compound; space group; expt.; functional; atomic volume [Å³ per atom]
B1 cadmium oxide; -; volume = 12.94 Å³/atom (diffraction); DFT (r2SCAN); 13.2
tetragonal SnMgO2; No. 129; -; MACE-MPA-0+D3(BJ) (machine-learned potential); 13.5
orthorhombic Sc3AlInN5; No. 63; -; DFT (PBE); 11.3
orthorhombic In2Ga3P2As3; No. 44; -; PET-OMat-S (machine-learned potential); 24.8
orthorhombic hafnium titanate; No. 47; -; DFT (PBE); 11.6
Ni3Sn2Sb2; C2/m; -; MACE-MPA-0 (machine-learned potential); 18.5
TaW; Pm-3m; -; PET-OMat-S (machine-learned potential); 17.1
cubic Co4AlGa3; No. 229; -; PET-OMat-S (machine-learned potential); 11.9